DFT results

trigonal Ga5 In1 P6 (P3m1, no. 156), +3.6% [11̄00]/[112̄0] shear strain / PBEsol (remark: doubtful) / electron effective mass: 0.18 m_e
monoclinic Mo3 Se1 Te7 W1 (Pm, no. 6), uniaxially strained by +1% along [100] / PBE+D3(BJ) / longest distance from Se to its first shell of neighbours: 2.686 Å / mean transverse strain: -0.334 %
rhombohedral Mg2 O6 Si1 Ti1 (R3, no. 146) / LDA / hole mass (harmonic mean over directions): 1.596 m_e
tetragonal Mn₂As (dimanganese arsenide) (P4/nmm, no. 129) / PET-OMat-S (machine-learned potential) / volume: 13.9 Å³/atom [lab value: volume = 14.86 Å³/atom (diffraction)]
tetragonal Cr2 Tl1 (I4/mmm, no. 139), biaxial ε_∥ = +1.5%, (001) plane / PBE / density of states within about 0.2 eV of the Fermi level: 1.000 states/eV per atom / mean Fermi velocity: 2.823 10⁵ m/s / energy relative to the unstrained cell: 3.898 meV/atom / mean in-plane stress, positive in tension: 2.743 GPa
tetragonal Ba1 Mn2 P2 (I4/mmm, no. 139) / r²SCAN / density of states within about 0.2 eV of the Fermi level: 0.522 states/eV per atom / spin polarisation near the Fermi level: -20.03 % / largest spin moment on one atom: 1.871 μB [lab value: Ba1 Mn2 P2 (ThCr2Si2-type tetragonal, I4/mmm): ordered moment = 4.2 μB (powder, for Mn, neutron diffraction)]
YLuAl2O6 (R3) / PBEsol / formation energy: -3.23 eV/atom
rhombohedral B2 Hg1 O6 Ti1 (R3̄, no. 148), +1.5% (0001) biaxial strain, out-of-plane dimension fixed / PBEsol+U / theoretical band gap: 2.12 eV
trigonal Al1 As1 In2 P2 (P3m1, no. 156) / r²SCAN (remark: without LO-TO splitting) / highest zone-center phonon: 380 cm-1
monoclinic Ge1 N4 Si2 (Cc, no. 9), biaxial ε_∥ = -1%, (001) plane / HSE06@PBE / theoretical smallest direct gap: 4.977 eV
orthorhombic Cu6 S1 Te5 (Pmm2, no. 25), biaxial ε_∥ = +1%, (001) plane / PBE+D3(BJ) / longest distance from Cu to its first shell of neighbours: 2.699 Å / strain normal to the (001) plane: -1.512 %
monoclinic Co2 Ni1 Pt1 Si4 (Pm, no. 6), biaxial ε_∥ = -0.5%, (001) plane / PBEsol / lattice constant a: 5.133 Å / lattice constant b: 3.316 Å / lattice constant c: 5.792 Å / density: 8.152 g/cm³ / mean distance to the nearest neighbour: 2.278 Å / shortest distance from Pt to its first shell of neighbours: 2.373 Å
anatase-type zirconia / PBE (remark: without LO-TO splitting) / highest zone-center phonon: 595 cm-1 [lab value: ZrO2 (monoclinic, P21/c): highest zone-centre phonon = 753 cm⁻¹ (powder, Raman spectroscopy)]
Pt1 S2 Se2 V1, atomically thin sheet / PBEsol / work function: 5.32 eV
monoclinic Ge3 Mo1 Si3 W2 (Cm, no. 8) / PBEsol / shortest distance from W to its first shell of neighbours: 2.596 Å / longest distance from W to its first shell of neighbours: 2.718 Å
trigonal Mo1 S7 Se1 W3 (P3m1, no. 156), uniaxially strained by -1.5% along [11̄00] / PBE / hole mass (harmonic mean over directions): 0.876 m_e